Calculated properties

formula & symmetry & case & theory & remark & highest optical phonon frequency at Γ [1/cm] & experiment \\
\hline
As2 Be1 Cd1 Rb2 & P-4m2, #115 & - & DFT-PBEsol & without LO-TO splitting & 351 & - \\
HgCN2 & P21/c & +1.5% biaxial strain in the (010) plane & rVV10 & without LO-TO splitting & 2030 & - \\
Ba1 Ga1 Ge1 Zn2 & I4mm, #107 & - & DFT-PBEsol & without LO-TO splitting & 187 & - \\
rock-salt GaN & Fm-3m & -1% biaxial strain in the (111) plane & DFT (LDA) & doubtful: the pseudopotential, basis or grid may have caused an error; without LO-TO splitting & 339 & unstrained GaN (F-43m): highest zone-centre phonon 552 cm⁻¹ \\
Mg2 Si1 Zn1 & Amm2, #38 & - & DFT-PBEsol & without LO-TO splitting & 325 & - \\
Au1 Ni1 Pd1 Sn1 & P3m1, #156 & - & DFT-PBEsol & without LO-TO splitting & 252 & - \\
Cu5 Sn1 & C2/m, #12 & keeping the Pt5Sn lattice & PET-OMat-S (machine-learned potential) & doubtful: it relaxed to a cell whose proportions differ from the given one's by over 8%; without LO-TO splitting & 140 & - \\
La3 Mg1 O1 & Pm-3m, #221 & - & DFT-r2SCAN & without LO-TO splitting & 318 & - \\